Computed values

## rhombohedral Co2MoSi3 (space group R3m, no. 160)
PBEsol results
volume: 13.2 Å³/atom

## orthorhombic BeHg3Te2S2 (space group Cmm2, no. 35)
SevenNet-0 (machine-learned potential) results
volume: 28.0 Å³/atom

## Heusler ZrPd2In
PET-OMAD-S (machine-learned potential) results
volume: 17.4 Å³/atom

## trigonal RbAu3Se2 (space group P-3m1, no. 164)
HSE06 results
volume: 32.0 Å³/atom
measured: volume 28.17 Å³/atom (diffraction)

## orthorhombic K2TeI2Br2 (space group Fmmm, no. 69)
PBEsol results
volume: 37.9 Å³/atom

## monoclinic In2MnZr2S6 (space group C2/m, no. 12)
SevenNet-0 (machine-learned potential) results
remark: not the ground state
volume: 24.4 Å³/atom

## TaW4Mo (space group P-3m1)
r2SCAN+D3(BJ)-ATM+SOC results
volume: 16.0 Å³/atom

## trigonal Y3PBi2 (space group P-3m1, no. 164)
PBEsol results
volume: 27.2 Å³/atom

## orthorhombic NaLiPo2Se2S2 (space group F222, no. 22)
PET-MAD-S 1.6 (machine-learned potential) results
volume: 24.7 Å³/atom

## YAgSe2 (space group P-3m1)
r2SCAN+D3(BJ)-ATM results
volume: 23.8 Å³/atom

## monoclinic ScSbO4 (space group P2_1/c, no. 14)
SevenNet-l3i5 (machine-learned potential) results
volume: 12.2 Å³/atom

## monoclinic Ti5O (space group C2/c, no. 15)
r²SCAN results
volume: 14.9 Å³/atom

## trigonal LaZn2As2 (space group P-3m1, no. 164)
PBEsol results
volume: 21.3 Å³/atom

## orthorhombic BaHfSe3 (space group Cmcm, no. 63)
PBEsol results
volume: 28.6 Å³/atom

## orthorhombic Ag2S3 (space group Fdd2, no. 43)
vdW-DF2 results
volume: 26.7 Å³/atom

## monoclinic Pd8AgZn2 (space group C2/m, no. 12)
PBEsol results
volume: 14.5 Å³/atom

## tetragonal CaRhAsF (space group P4/nmm, no. 129)
PBEsol results
volume: 16.2 Å³/atom

## AgBC4N4 (space group P-43m)
PET-MAD-S 1.6 (machine-learned potential) results
volume: 18.8 Å³/atom

## monoclinic Hf4NbMoC4N2 (space group C2, no. 5)
PBEsol results
volume: 11.4 Å³/atom

## monoclinic Ag3Sc2AlO6 (space group C2/m, no. 12)
LDA results
volume: 12.3 Å³/atom

## monoclinic Cd2ZnHg3S3Se3 (space group Cm, no. 8)
r²SCAN results
volume: 26.4 Å³/atom

## cubic GeTe (space group Fm-3m)
r2SCAN+rVV10 results
volume: 26.3 Å³/atom
measured: volume 27.16 Å³/atom (diffraction)

## tetragonal IrIn2 (space group I4/mcm, no. 140)
mBEEF results
volume: 19.8 Å³/atom

## Mn2Fe2PdNi5 (space group Pmmm)
r²SCAN results
volume: 12.0 Å³/atom